First-principles data

At the r2SCAN+rVV10 level, cotunnite-type stannous chloride shows a highest vibration at Γ, without the longitudinal shift of 254 cm⁻¹, a frequency of the strongest Raman line of 202 cm⁻¹, a scattering efficiency of the strongest Raman line above 50 cm⁻¹ of 634.4 10⁻⁹ per cm and steradian, a scattering efficiency of all the Raman lines above 50 cm⁻¹, longitudinal ones aside of 2390.6 10⁻⁹ per cm and steradian and a share of the strongest Raman line in the area of all above 50 cm⁻¹, longitudinal ones aside of 27 %.
At the r2SCAN+rVV10 level, thallium hafnium chloride (Tl₂HfCl₆) (R3̄, no. 148) shows a highest vibration at Γ, without the longitudinal shift of 343 cm⁻¹, a strongest Raman line between 120 and 400 cm⁻¹ of 164 cm⁻¹, a scattering efficiency of the strongest Raman line between 120 and 400 cm⁻¹ of 300.9 10⁻⁹ per cm and steradian, a scattering efficiency of all the Raman lines between 120 and 400 cm⁻¹, longitudinal ones aside of 625.5 10⁻⁹ per cm and steradian and a share of the strongest Raman line between 120 and 400 cm⁻¹ in the spectrum's area of 48 %.
At the r2SCAN level, Ta₃NiH₄ (P4/mmm, no. 123) shows a highest vibration at Γ, without the longitudinal shift of 1384 cm⁻¹, a lowest optical vibration of 76 cm⁻¹ and a frequency of H in step with its own copies of 1250 cm⁻¹.
According to r2SCAN, NiSi2P3 (Imm2) has a highest vibration at Γ, without the longitudinal shift of 516 cm⁻¹, a lowest optical vibration of 143 cm⁻¹ and a root-mean-square frequency of the vibrations of 339 cm⁻¹.
According to r2SCAN, Mg₃Br₅F (P31m, no. 157) has a highest vibration at Γ, without the longitudinal shift of 339 cm⁻¹, a strongest Raman line between 120 and 400 cm⁻¹ of 141 cm⁻¹, a scattering efficiency of the strongest Raman line between 120 and 400 cm⁻¹ of 105.4 10⁻⁹ per cm and steradian, a scattering efficiency of all the Raman lines between 120 and 400 cm⁻¹, longitudinal ones aside of 147.0 10⁻⁹ per cm and steradian and a share of the strongest Raman line between 120 and 400 cm⁻¹ in the spectrum's area of 65 %.
At the r2SCAN level, LiNbWO₆ (R3, no. 146) shows a highest vibration at Γ, without the longitudinal shift of 975 cm⁻¹, a strongest Raman line between 120 and 400 cm⁻¹ of 125 cm⁻¹, a scattering efficiency of the strongest Raman line between 120 and 400 cm⁻¹ of 1983.6 10⁻⁹ per cm and steradian, a scattering efficiency of all the Raman lines between 120 and 400 cm⁻¹, longitudinal ones aside of 7335.0 10⁻⁹ per cm and steradian and a share of the strongest Raman line between 120 and 400 cm⁻¹ in the spectrum's area of 19 %.
According to r2SCAN, K2P2O5 (P-1) has a highest vibration at Γ, without the longitudinal shift of 1240 cm⁻¹, a strongest Raman line between 120 and 400 cm⁻¹ of 304 cm⁻¹, a scattering efficiency of the strongest Raman line between 120 and 400 cm⁻¹ of 32.0 10⁻⁹ per cm and steradian, a scattering efficiency of all the Raman lines between 120 and 400 cm⁻¹, longitudinal ones aside of 98.6 10⁻⁹ per cm and steradian and a share of the strongest Raman line between 120 and 400 cm⁻¹ in the spectrum's area of 17 %.
According to r2SCAN, K₂Li₂SiSe₄ (P2/c, no. 13) has a highest vibration at Γ, without the longitudinal shift of 449 cm⁻¹, a frequency of the strongest Raman line of 219 cm⁻¹, a scattering efficiency of the strongest Raman line above 50 cm⁻¹ of 402.5 10⁻⁹ per cm and steradian, a scattering efficiency of all the Raman lines above 50 cm⁻¹, longitudinal ones aside of 880.5 10⁻⁹ per cm and steradian and a share of the strongest Raman line in the area of all above 50 cm⁻¹, longitudinal ones aside of 46 %.
According to r2SCAN, sodium antimonite (NaSbO₂) (C2/m, no. 12) has a highest vibration at Γ, without the longitudinal shift of 683 cm⁻¹, a frequency of the strongest Raman line of 496 cm⁻¹, a scattering efficiency of the strongest Raman line above 50 cm⁻¹ of 1322.5 10⁻⁹ per cm and steradian, a scattering efficiency of all the Raman lines above 50 cm⁻¹, longitudinal ones aside of 4501.4 10⁻⁹ per cm and steradian and a share of the strongest Raman line in the area of all above 50 cm⁻¹, longitudinal ones aside of 29 %.
According to r2SCAN, LiRu2Si2 (I4/mmm) has a highest vibration at Γ, without the longitudinal shift of 428 cm⁻¹, a lowest optical vibration of 174 cm⁻¹ and a root-mean-square frequency of the vibrations of 274 cm⁻¹.
According to r2SCAN+rVV10, lead tin fluoride (PbSnF₄) (Pmmn, no. 59) has a highest vibration at Γ, without the longitudinal shift of 399 cm⁻¹, a strongest Raman line between 120 and 400 cm⁻¹ of 121 cm⁻¹, a scattering efficiency of the strongest Raman line between 120 and 400 cm⁻¹ of 127.7 10⁻⁹ per cm and steradian, a scattering efficiency of all the Raman lines between 120 and 400 cm⁻¹, longitudinal ones aside of 305.6 10⁻⁹ per cm and steradian and a share of the strongest Raman line between 120 and 400 cm⁻¹ in the spectrum's area of 35 %.
At the r2SCAN level, LaY₂Ni₂ (Cmmm, no. 65) shows a highest vibration at Γ, without the longitudinal shift of 163 cm⁻¹, a lowest optical vibration of 58 cm⁻¹ and a frequency of La in step with its own copies of 74 cm⁻¹.
According to r2SCAN, YAlC (Cmcm, no. 63) has a highest vibration at Γ, without the longitudinal shift of 599 cm⁻¹, a lowest optical vibration of 157 cm⁻¹ and a root-mean-square frequency of the vibrations of 342 cm⁻¹.
According to r2SCAN, NaLuHg₂O₄ (C2/m, no. 12) has a highest vibration at Γ, without the longitudinal shift of 697 cm⁻¹, a frequency of the strongest Raman line of 697 cm⁻¹, a scattering efficiency of the strongest Raman line above 50 cm⁻¹ of 1362.6 10⁻⁹ per cm and steradian, a scattering efficiency of all the Raman lines above 50 cm⁻¹, longitudinal ones aside of 2035.1 10⁻⁹ per cm and steradian and a share of the strongest Raman line in the area of all above 50 cm⁻¹, longitudinal ones aside of 67 %.
According to r2SCAN, SrAg2P2 (I4/mmm) has a highest vibration at Γ, without the longitudinal shift of 359 cm⁻¹, a lowest optical vibration of 16 cm⁻¹ and a frequency of Sr in step with its own copies of 101 cm⁻¹.
At the r2SCAN+rVV10 level, CsCaBr3 (P63/mmc) shows a highest vibration at Γ, without the longitudinal shift of 291 cm⁻¹, a strongest Raman line between 120 and 400 cm⁻¹ of 152 cm⁻¹, a scattering efficiency of the strongest Raman line between 120 and 400 cm⁻¹ of 79.7 10⁻⁹ per cm and steradian, a scattering efficiency of all the Raman lines between 120 and 400 cm⁻¹, longitudinal ones aside of 98.8 10⁻⁹ per cm and steradian and a share of the strongest Raman line between 120 and 400 cm⁻¹ in the spectrum's area of 54 %.
At the r2SCAN level, NaMgNbO₄ (P3, no. 143) shows a highest vibration at Γ, without the longitudinal shift of 905 cm⁻¹, a scattering efficiency of the strongest Raman line between 120 and 400 cm⁻¹ of 189.5 10⁻⁹ per cm and steradian, a scattering efficiency of all the Raman lines between 120 and 400 cm⁻¹, longitudinal ones aside of 1117.8 10⁻⁹ per cm and steradian and a share of the strongest Raman line between 120 and 400 cm⁻¹ in the spectrum's area of 9 %.
According to r2SCAN, Li₃Rh₂ (I4/mmm, no. 139) has a highest vibration at Γ, without the longitudinal shift of 532 cm⁻¹, a lowest optical vibration of 66 cm⁻¹ and a root-mean-square frequency of the vibrations of 286 cm⁻¹.
According to r2SCAN+rVV10, Cs₂YInBr₆ (P2₁/c, no. 14) has a highest vibration at Γ, without the longitudinal shift of 189 cm⁻¹, a strongest Raman line between 120 and 400 cm⁻¹ of 167 cm⁻¹, a scattering efficiency of the strongest Raman line between 120 and 400 cm⁻¹ of 185.5 10⁻⁹ per cm and steradian, a scattering efficiency of all the Raman lines between 120 and 400 cm⁻¹, longitudinal ones aside of 314.3 10⁻⁹ per cm and steradian and a share of the strongest Raman line between 120 and 400 cm⁻¹ in the spectrum's area of 38 %.
At the r2SCAN level, KLaWH₉ (P6̄m2, no. 187) shows a highest vibration at Γ, without the longitudinal shift of 1787 cm⁻¹, a lowest optical vibration of 71 cm⁻¹ and a frequency of H in step with its own copies of 1176 cm⁻¹.
At the r2SCAN level, KLuZrSe4 (P2/m) shows a highest vibration at Γ, without the longitudinal shift of 227 cm⁻¹.
At the r2SCAN level, LaRh₆Ge₄ (P6̄m2, no. 187) shows a highest vibration at Γ, without the longitudinal shift of 249 cm⁻¹, a lowest optical vibration of 93 cm⁻¹ and a frequency of La in step with its own copies of 111 cm⁻¹.
According to r2SCAN+rVV10, KClF (I4/mmm, no. 139) has a highest vibration at Γ, without the longitudinal shift of 442 cm⁻¹, a strongest Raman line between 120 and 400 cm⁻¹ of 280 cm⁻¹, a scattering efficiency of the strongest Raman line between 120 and 400 cm⁻¹ of 454.0 10⁻⁹ per cm and steradian, a scattering efficiency of all the Raman lines between 120 and 400 cm⁻¹, longitudinal ones aside of 603.8 10⁻⁹ per cm and steradian and a share of the strongest Raman line between 120 and 400 cm⁻¹ in the spectrum's area of 33 %.
According to r2SCAN, scheelite-type zirconium germanate has a highest vibration at Γ, without the longitudinal shift of 794 cm⁻¹, a strongest Raman line between 700 and 1400 cm⁻¹ of 794 cm⁻¹, a scattering efficiency of the strongest Raman line between 700 and 1400 cm⁻¹ of 75.5 10⁻⁹ per cm and steradian, a scattering efficiency of all the Raman lines between 700 and 1400 cm⁻¹, longitudinal ones aside of 121.0 10⁻⁹ per cm and steradian and a share of the strongest Raman line between 700 and 1400 cm⁻¹ in the spectrum's area of 15 %. Experiment gives it a highest zone-centre phonon of 802 cm⁻¹ (powder, Raman spectroscopy).